DFT results

| Formula | Space group | Case | Method | Remark | Result | expt. |
|---|---|---|---|---|---|---|
| RhPdGe | Pnma | no spin | r²SCAN | - | volumetric mass density 10.83 g/cc; cohesive energy 4.94 eV/atom; N(E_F) 0.48 per eV per atom | - |
| SiCO4 | C2 | - | r2SCAN+rVV10 | - | enthalpy of formation -2.19 eV/atom | - |
| Fe₃Ni | No. 223 | - | r²SCAN | - | total magnetic moment per atom 2.29 μB/atom | - |
| HfNbFe₃Cu | No. 160 | double counting: fixed, bands: r2scan, kelvin: 600 | r2SCAN+DMFT at 600 K with a fixed double counting, paramagnetic | - | theoretical paramagnetic-phase band gap from dynamical mean-field theory 0.0 eV; DMFT long-time local moment along one axis in the paramagnetic state, maximum over sites 0.91 Bohr magnetons; maximum DMFT instantaneous local moment √⟨m_z²⟩ 1.98 Bohr magnetons | - |
| Sc₂S₅ | No. 5 | - | r2SCAN+rVV10 | - | mean atomic volume 19.6 Å³ per atom | - |
| V3Mn3Ga2 | Pn-3m | - | r²SCAN | - | mean atomic volume 13.7 Å³ per atom | - |
| La₄Mo₆O₁₉ | No. 197 | double counting: following, bands: r2scan, kelvin: 600 | r2SCAN+DMFT at 600 K | - | smaller of the magnetic-ion shares of the valence and conduction band edge states in DMFT, taken as 0 when no gap exists or a wide band sets it 0.00 % | - |
| PtGe | No. 198 | - | r²SCAN | - | enthalpy of formation -0.27 eV/atom | PtGe (Pnma): formation enthalpy -91 kJ/mol (by direct synthesis calorimetry) |
| (112) tetragonal CsHF₂ surface | - | - | r²SCAN | - | ionization potential 7.26 eV | - |
| ZnGa₂HfS₆ | No. 12 | - | r2SCAN+rVV10 | - | total magnetic moment per atom 0.00 μB/atom | - |
| AgAu2BiO | P21/c | - | r2SCAN+rVV10 | - | mean atomic volume 18.3 Å³ per atom | - |
| Co₃Ga₂Ge | No. 65 | - | r²SCAN | - | mean atomic volume 11.7 Å³ per atom | - |
| Zn₂HfO₄ | No. 58 | - | r²SCAN | - | enthalpy of formation -2.51 eV/atom | - |
| ScHf2N | P3m1 | - | r²SCAN | - | enthalpy of formation -1.09 eV/atom | - |
| SrMnN₂ | No. 2 | - | r²SCAN | - | enthalpy of formation -0.74 eV/atom | - |
| BaLa₄Si₃O₁₃ | No. 173 | - | r²SCAN | - | bulk modulus K 121 GPa | - |
| MnInO(AsO4) | C2/c | - | r²SCAN | - | largest site-resolved magnetic moment 4.21 Bohr magnetons; magnetisation μ_0M 0.00 T; lowest energy among non-FM spin configurations, referenced to FM -19 meV per magnetic atom | - |
| YBeZrN₃ | No. 63 | spin-restricted | r²SCAN | - | theoretical energy gap 0.72 eV | - |
| ScZn₂Ge₃ | No. 139 | - | r²SCAN | - | total magnetic moment per atom 0.00 μB/atom | - |
| Sr₃Sn | No. 221 | - | r²SCAN | - | mean atomic volume 38.2 Å³ per atom | - |
| Li₂RuNbO₆ | No. 13 | - | r²SCAN | - | largest site-resolved magnetic moment 1.46 Bohr magnetons; magnetisation μ_0M 0.00 T; lowest energy among non-FM spin configurations, referenced to FM -85 meV per magnetic atom | - |
| (011̄2) Sr₂NiPd₃ surface | No. 166 | spin-restricted | r²SCAN | - | work function 2.99 eV | - |
| Pt₄CuIn₄ | No. 187 | - | r²SCAN | - | G-modulus 31 GPa; elastic modulus 86 GPa | - |
| HgF2 | Fm-3m | - | the relaxation of a second structure type (r2SCAN) | - | theoretical E_g^KS(rutile phase) − E_g^KS(initial phase) 0.16 eV; volume change on transformation to the rutile structure 17.3 % | - |
| Lu2NiO4 | Fd-3m | - | r2SCAN+U | - | mean atomic volume 13.5 Å³ per atom | - |
| ReCoCu₂AuGe | No. 1 | - | r²SCAN | - | mean atomic volume 13.8 Å³ per atom | - |
| SrAgNbO4 | Cmme | - | r²SCAN | - | total magnetic moment per atom 0.00 μB/atom | - |
| B2N2Se | P21 | - | r²SCAN | - | G-modulus 50 GPa; elastic modulus 123 GPa | - |
| NdMnAsO | No. 129 | - | r²SCAN | 4f moments left out | total magnetic moment per atom 0.00 μB/atom | - |
| Ta₇Si | No. 123 | - | r²SCAN | - | enthalpy of formation -0.22 eV/atom | - |
| Ga₃Br₅ | No. 1 | - | r2SCAN+rVV10 | - | total magnetic moment per atom 0.00 μB/atom | - |
| Mg₄SnB₂ | No. 8 | - | r²SCAN | - | mean atomic volume 16.7 Å³ per atom | - |